DFT results

Within r2SCAN+D3(BJ), the Bi$_\text{S}$[0] defect in demicheleite-(I) (BiSI) (24-atom host supercell) is found to have a cell spin magnetic moment of 0.999 Bohr magnetons and a largest atomic spin magnetic moment of 0.179 Bohr magnetons.

orthorhombic ZrGe$_2$O$_6$ (C222) was studied in GGA-PBE, where its electron effective mass equals 0.83 m0.

Within GGA-PBE, the (100) surface of Cd4ZnTe5 (Imm2) (9.2 Å film) is found to have an E$_{vac}$ − E$_{CBM}$ of 3.87 eV.

Within SCAN, a neutral O vacancy (site 2 of 3) in Na14Mn2O9 (P-3) (25-atom cell, from the pure elements) (remark: doubtful: it includes the strain energy of another functional's geometry) is found to have an E$_{form}$ of 5.29 eV.

The V$_\text{Sb}$[0] defect in breithauptite (NiSb) (48-atom host supercell) was studied in r²SCAN, where its density of states N(E) averaged over approximately E$_F$ ± 0.4 eV equals 0.535 states/eV per atom.

Within WC, C16 Zr$_2$Fe (remark: doubtful: it includes the strain energy of another functional's geometry) is found to have an E$_f$ of -0.14 eV/atom.

Within GGA-PBEsol, the V$_\text{Co}$[0] defect in tetragonal CoNiSi$_4$ (P4/mmm) (24-atom supercell at -1% (001) epitaxial strain) is found to have a mean outward relaxation of the nearest neighbours around the defect of -0.027 angstrom and a maximum host-atom displacement of 0.194 angstrom.

orthorhombic ZrPtS$_4$ (Imma) was studied in PET-MAD-S 1.6 (machine-learned potential), where its G$_H$ equals 25.22 GPa, its Young's modulus E in the Hill approximation equals 63.38 GPa and its maximum zone-centre vibrational frequency of the computational cell equals 336.5 1/cm.

Within GGA-PBEsol, beta1-NiZn(110) (P4/mmm) (film 11.3 angstroms in thickness) is found to have an average nearest-neighbor distance of 2.453 angstrom, a slab thickness d between the centres of the outermost atoms of 9.611 angstrom and a shortest interatomic contact of 2.403 angstrom.

w-BN was studied in AM05, where its mean high-frequency relative permittivity equals 4.635, its static refractive index n(0) averaged over directions equals 2.153 and its birefringence (n$_e$ − n$_o$) equals 0.038. In the lab, BN (cubic, F-43m) shows a refractive index of 2.12. In the lab, BN (hexagonal layered (hBN), P63/mmc) shows a size of the birefringence of 0.9 (single crystal, at 250 nm, optically negative, imaging spectroscopic ellipsometry). In the lab, BN (phase not stated) shows an electronic permittivity of 4.5.

PdAu (P4/nmm) was studied in GGA-PBE (remark: doubtful), where its density of states N(E) averaged over approximately E$_F$ ± 0.4 eV equals 0.777 states/eV per atom.

Within r²SCAN, a neutral Li interstitial in MnMoO4 (P2/c) (24-atom cell) (remark: not the ground state) is found to have a maximum host-atom displacement of 0.145 angstrom.

The (11-20) surface of Cd2Mn3Te5 (R3m) (4.5 Å film) was studied in GGA-PBE (remark: not the ground state; doubtful: it includes the strain energy of another functional's geometry), where its surface energy σ equals 0.27 J/m^2.

The N$_\text{O}$ defect (next to 1 Si and 2 Ti) in orthorhombic TiSiO$_4$ (Cmmm) (substitution level 1/16) was studied in GGA-PBEsol, where its lattice constant a equals 6.247 angstrom, its cell parameter along the b axis equals 6.303 angstrom, its length of lattice vector c equals 2.795 angstrom, its ⟨d⟩ from the doped site to its 3 NNs equals 1.896 angstrom and its atomic volume change ΔΩ/Ω$_0$ equals 0.618 %.

Within MACE-MPA-0 (machine-learned potential), the V$_\text{Sr}$[0] defect (site 2 of 2) in trigonal Sr$_3$ZrTi$_2$O$_9$ (P$\bar{3}$m1) (30-atom cell, chemical potentials of the pure elements) is found to have an E$_{form}$ of 7.94 eV.

orthorhombic SrMgO$_2$(001) (Pnma) (film 5.4 angstroms in thickness) was studied in PBE+D3(BJ), where its IP equals 5.45 eV.

rhombohedral ordered TlCl$_{0.5}$Br$_{0.5}$ (R$\bar{3}$m) was studied in r²SCAN (remark: doubtful), where its electron effective mass equals 0.32 m0.

Within GGA-PBE, beta-Sn-type InSb(100) (film 17.9 angstroms in thickness) is found to have an average nearest-neighbor distance of 3.035 angstrom, a slab thickness d between the centres of the outermost atoms of 15.22 angstrom and a shortest interatomic contact of 3.016 angstrom.

Within GGA-PBEsol, monoclinic MgSiO$_3$ (C2/m) is found to have a v$_t$ (polycrystal) of 5.047 km/s and a Debye characteristic temperature from elastic data of 773.0 K. In experiments on MgSiO3 (bridgmanite, Pnma), the transverse speed of sound is 6.69 km/s. In experiments on MgSiO3 (phase not stated), the Debye temperature is 710 K.

Within PET-OMat-S (machine-learned potential), the (101) surface of BaMn2P2 (I4/mmm) (10.8 Å film) is found to have a surface energy σ of 1.07 J/m^2.

The Bi$_\text{Se}$ defect (site 2 of 3) in trigonal ordered InSe$_{0.75}$S$_{0.25}$ (P3m1) (16.7% Bi substitution) was studied in LDA (VWN), where its theoretical energy separation between the highest filled and lowest empty states equals 0.000 eV.

Within r²SCAN, trigonal TiSiC$_2$ (P3m1) (remark: doubtful: it includes the strain energy of another functional's geometry) is found to have an E$_f$ of -0.26 eV/atom.

Within r²SCAN, the Ga$_\text{Ge}$ defect in orthorhombic ordered Sn$_{1.5}$GeSi$_{0.5}$N$_4$ (Imm2) (substitution level 1/4) is found to have a ΔE$_{sub}$ of 0.53 eV.

A neutral Nb-on-Ru antisite in L12 NbRu3 (Pm-3m) (32-atom cell) was studied in GGA-PBE, where its density of states N(E) averaged over approximately E$_F$ ± 0.4 eV equals 1.094 states/eV per atom.

monoclinic YScN$_2$ (C2/m) was studied in GGA-PBE, where its E$_f$ equals -1.77 eV/atom.

Within PBE+D3(BJ), tetragonal CuO(101) (P4$_2$/mmc) (film 7.6 angstroms in thickness) (remark: doubtful: it includes the strain energy of another functional's geometry) is found to have a surface energy σ of 0.97 J/m^2.

rhombohedral LiPtF$_6$ (R$\bar{3}$) was studied in PW91 (remark: doubtful), where its density of states N(E) averaged over approximately E$_F$ ± 0.4 eV equals 0.609 states/eV per atom.

The (100) surface of Ni2B (I4/mcm) (7.5 Å film) was studied in GGA-PBEsol, where its theoretical E$_{gap}$ equals 0.00 eV. In the lab, bulk Ni2B (I4/mcm) shows a band gap of 0 eV (metallic, no gap).

Within GGA-PBE, hexagonal AgZn$_3$(11$\bar{2}$0) (P$\bar{6}$m2) (film 4.3 angstroms in thickness) is found to have a workfunction of 4.05 eV.

bcc W(111) (film 4.6 angstroms in thickness) was studied in GGA-PBE (remark: doubtful), where its density of states N(E) averaged over approximately E$_F$ ± 0.2 eV equals 0.583 states/eV per atom.

A neutral O interstitial in Co3S4 (I41/amd) (28-atom cell) was studied in AM05, where its density of states N(E) averaged over approximately E$_F$ ± 0.4 eV equals 0.575 states/eV per atom.

A (100) slab of SnP (thickness ~12 Å, Ge replacing the outermost Sn atoms) was studied in GGA-PBEsol (remark: doubtful), where its density of states N(E) averaged over approximately E$_F$ ± 0.2 eV equals 0.296 states/eV per atom.